SrLaAgS3 [C2/m]
functional: DD-RSH-CAM+SOC
calculated Eg: 2.37 eV

Au₂HgSiSe₂Te₂ [Fmm2]
functional: mBEEF
heat of formation: -0.14 eV atom⁻¹

WMo3SSe7 [P3m1], at 1.5 GPa
functional: GFN1-xTB (tight binding)
remark: doubtful: it relaxed to a cell whose proportions differ from the given one's by over 8%
volume: 18.9 A^3/atom

calcite-type cadmium carbonate
functional: r2SCAN
remark: without LO-TO splitting
top zone-centre optical mode: 1405 cm⁻¹
observed: highest zone-centre phonon = 1393 cm⁻¹ (powder, Raman at ambient conditions)